Mn1 Ni2 Sb2 V1 in P-4m2, No. 115
functional: r²SCAN+rVV10
net magnetic moment: 1.00 μB/atom

Cr1 Li1 Se2 in R-3m, No. 166
functional: DFT-PBE
formation energy: -0.83 eV/atom

MgS2O6 in P21/c
functional: DFT-r2SCAN
volume: 13.0 Å³/atom

As2 Cu1 Mn2 Rb1 in I4/mmm, No. 139
functional: r²SCAN+rVV10
net magnetic moment: 0.00 μB/atom

Na1 Se4 V2 in Pnnm, No. 58
functional: DFT-r2SCAN
formation energy: -1.00 eV/atom

C2 Mg1 Ti3 in P63/mmc, No. 194
functional: DFT-r2SCAN
volume: 13.7 Å³/atom

As2 Li2 Sr1 in I4/mmm, No. 139
functional: DFT-HSE06
theoretical band gap: 0.21 eV

F3 W1 in Im-3, No. 204
functional: r²SCAN+U
largest atomic moment: 1.51 μB
magnetisation: 0.00 T
lead of parallel spins over the best other order: -26 meV per magnetic atom

Li2 Mg1 O7 Ta2 in P-1, No. 2
functional: DFT-r2SCAN
shear modulus: 57 GPa
Young's modulus: 146 GPa

Mg1 Mn1 N3 P1 in Cc, No. 9
functional: r²SCAN+rVV10
volume: 10.9 Å³/atom

Ga5 Hg1 Y3 in P-62m, No. 189, no spin
functional: DFT-r2SCAN
bulk modulus: 78 GPa

F6 Pt1 Ru1 in R-3, No. 148
functional: DFT-r2SCAN
largest atomic moment: 1.16 μB
magnetisation: 0.00 T
lead of parallel spins over the best other order: -69 meV per magnetic atom

Al1 O4 V1 in F-43m, No. 216
functional: DFT-PBE
theoretical least direct gap: 3.51 eV

Hf1 Nb1 O6 Y1 in Cc, No. 9
functional: DFT-PBE
net magnetic moment: 0.00 μB/atom

Ba1 O1 Te1 Zn1 in P63mc, No. 186
functional: DFT-HSE06
volume: 26.1 Å³/atom

MgHfF6 in R-3
functional: DFT-r2SCAN
formation energy: -4.03 eV/atom

Fe1 Mn1 S2 in Pna21, No. 33
functional: DFT-r2SCAN
density: 3.60 g/cm³
energy above competing phases: 34 meV/atom
cohesive energy: 4.25 eV/atom

Ba2AgTeO6 in I4/mmm
functional: DFT-r2SCAN
formation energy: -1.87 eV/atom

Cs3 Fe5 O12 in Pm, No. 6
functional: r²SCAN+U
volume: 15.7 Å³/atom

Ba1 Se2 in C2/c, No. 15
functional: derived from diffusion Monte Carlo on cohesion (with LDA's fixed nodes, against r²SCAN)
lowering of the cohesive energy by diffusion Monte Carlo: -0.01 eV per atom

CsNiCl3-type CsCdBr3
functional: DFT-HSE06
volume: 36.7 Å³/atom
experiment: CsCdBr3 (P63mc): volume 34.87 Å³/atom (293 K, diffraction)

Cs2LiLuF6 in Fm-3m
functional: DFT-HSE06
theoretical least direct gap: 9.53 eV

FeMoO4Cl in P4/nmm
functional: r²SCAN+rVV10
net magnetic moment: 0.00 μB/atom

Mn1 O3 Tc1 in C2/c, No. 15
functional: r²SCAN+U
theoretical band gap: 1.41 eV